- BaMnPbBi [Imm2, orthorhombic]: PBE unit-cell parameter a 4.545 Å, b lattice parameter 4.639 Å, lattice parameter c 25.11 Å, calculated density 7.633 g/cm³, average distance from each atom to its closest neighbor 3.128 Å
- sillimanite (Al₂SiO₅): PBEsol unit-cell parameter a 7.694 Å, b lattice parameter 5.790 Å, lattice parameter c 7.518 Å, calculated density 3.214 g/cm³, average distance from each atom to its closest neighbor 1.685 Å, min. O–1NN distance 1.588 Å [experiment: a = 7.675, b = 5.775, c = 7.486 Å (diffraction, on the paper's own axes), density = 3.2 g/cm³ (sillimanite, approximate)]
- SrCaHf2O6 [P4/mmm]: PBE unit-cell parameter a 4.132 Å, lattice parameter c 8.262 Å, calculated density 6.837 g/cm³, average distance from each atom to its closest neighbor 2.231 Å
- ZnSnO₃ [C2/m, monoclinic]: PBEsol unit-cell parameter a 12.21 Å, b lattice parameter 3.225 Å, lattice parameter c 6.804 Å, calculated density 6.030 g/cm³, average distance from each atom to its closest neighbor 1.974 Å, ∠(a, c) of the conventional cell 107.5 deg
- CdMg₂ZnTe₄ [P4̄2m, tetragonal]: PBEsol unit-cell parameter a 6.358 Å, lattice parameter c 6.365 Å, calculated density 4.755 g/cm³, average distance from each atom to its closest neighbor 2.703 Å, min. Te–1NN distance 2.651 Å, longest Te–neighbour distance in the first coordination sphere 2.810 Å
- CdGeS₂ [I4/mcm, tetragonal], +1.2% biaxial strain parallel to (001): rev-vdW-DF2 unit-cell parameter a 8.509 Å, lattice parameter c 5.860 Å, calculated density 3.901 g/cm³, average distance from each atom to its closest neighbor 2.447 Å, min. Ge–1NN distance 2.286 Å, longest Ge–neighbour distance in the first coordination sphere 2.286 Å
- GaAlSb₂ [C2/m, monoclinic]: PBE unit-cell parameter a 7.658 Å, b lattice parameter 3.260 Å, lattice parameter c 7.716 Å, calculated density 5.916 g/cm³, average distance from each atom to its closest neighbor 2.860 Å, ∠(a, c) of the conventional cell 97.50 deg
- C11b NbSi2 [I4/mmm], +1% biaxial strain in the (001) plane: LDA unit-cell parameter a 3.276 Å, lattice parameter c 8.124 Å, calculated density 5.677 g/cm³, average distance from each atom to its closest neighbor 2.682 Å, min. Nb–1NN distance 2.685 Å, longest Nb–neighbour distance in the first coordination sphere 2.705 Å [experiment: unstrained NbSi2 (C40, P6222): density = 5.72 g/cm³ (X-ray density)]
- TiTaC₂ [R3̄m, rhombohedral], -3% biaxial strain parallel to (0001): PBEsol unit-cell parameter a 3.004 Å, lattice parameter c 15.41 Å, calculated density 10.46 g/cm³, average distance from each atom to its closest neighbor 2.149 Å, min. Ti–1NN distance 2.139 Å, longest Ti–neighbour distance in the first coordination sphere 2.139 Å
- CuInPI [I2₁2₁2₁, orthorhombic], +3% biaxial strain parallel to (100): PBEsol unit-cell parameter a 5.518 Å, b lattice parameter 6.190 Å, lattice parameter c 12.55 Å, calculated density 5.210 g/cm³, average distance from each atom to its closest neighbor 2.434 Å, min. I–1NN distance 2.769 Å
- Hf₅S₆Se₂Te₂ [Cm, monoclinic], uniaxially strained by -1% along [100]: PBE+D3(BJ) unit-cell parameter a 21.66 Å, b lattice parameter 3.675 Å, lattice parameter c 9.289 Å, calculated density 6.929 g/cm³, average distance from each atom to its closest neighbor 2.585 Å, min. Hf–1NN distance 2.508 Å
- GaAl3O6 [R3], +1.2% biaxial strain in the (0001) plane: PBE unit-cell parameter a 4.931 Å, lattice parameter c 13.16 Å, calculated density 4.434 g/cm³, average distance from each atom to its closest neighbor 1.901 Å, min. Ga–1NN distance 1.942 Å, longest Ga–neighbour distance in the first coordination sphere 2.132 Å